Within PBEsol, Ba2Cu2NiO2Se2 in I4/mmm is found to have a volume of 18 Å³ per atom.
W2TiS6 in P-6m2 was studied in optB88-vdW, where its calculated band gap equals 0.0 eV.
K2I3BrF2 in I4mm was studied in PBEsol (remark: doubtful), where its mean electronic relative permittivity equals 3.783 and its long-wavelength refractive index (mean over directions) equals 1.945.
V2Cu5Pd in P-4m2 was studied in mBEEF, where its volume equals 12 Å³ per atom.
Within OFR2, Cd2SnPbAs2Sb2 in P1 (remark: doubtful: it includes the strain energy of another functional's geometry) is found to have an energy of formation of 0.0 eV per atom.
Na2LiAg3C6 in R32 was studied in DSH, where its calculated band gap equals 4.5 eV.
Within r2SCAN, HfMn2Ag3 in P4/mmm is found to have a calculated band gap of 0.0 eV.
Ag2CdSiSe2Te2 in Fmm2 (+2% biaxial strain in the (001) plane) was studied in HSE06, where its longest distance from Se to its first shell of neighbours equals 2.806 Å and its strain normal to the (001) plane equals -2.632 %.
Within r2SCAN, HfPdFeGa in I-4m2 (+2.4% shear strain between [001] and [110]) is found to have a density of states within about 0.4 eV of the Fermi level of 0.586 states/eV per atom, a largest spin moment on one atom of 2.045 μB, an energy relative to the unstrained cell of 2.073 meV/atom and a shear stress of 1.846 GPa.
Within PBEsol, SnPbSeTe in I-4m2 is found to have an energy of formation of -0.4 eV per atom.
In the lab, Ta2SnO6 (Cc) at ambient pressure shows a volume of 12.85 Å³/atom (diffraction). Ta2SnO6 in C2/c (at 5 GPa) was studied in PBEsol, where its volume equals 12 Å³ per atom.
VTi2NbO8 in Cmm2 (on the lattice of VHf2NbO8) was studied in r2SCAN, where its density of states within about 0.4 eV of the Fermi level equals 0.252 states/eV per atom, its spin polarisation near the Fermi level equals 99.38 % and its largest spin moment on one atom equals 1.806 μB.
TiIr5 in F-43m was studied in SevenNet-l3i5 (machine-learned potential), where its volume equals 16 Å³ per atom.
Hf3Nb3Ge2Si in P-62m was studied in SevenNet-0 (machine-learned potential) (remark: without LO-TO splitting), where its top optical phonon equals 399 cm⁻¹.
Within r2SCAN+rVV10, Sn2VS3Te3 in P3m1 is found to have a density of states within about 0.2 eV of the Fermi level of 0.473 states/eV per atom, a spin polarisation near the Fermi level of 43.25 % and a largest spin moment on one atom of 1.743 μB.
A sheet of Hg6TeS3Se2 (+0.8% biaxial strain in its plane) was studied in SCAN, where its calculated smallest direct gap equals 0.468 eV.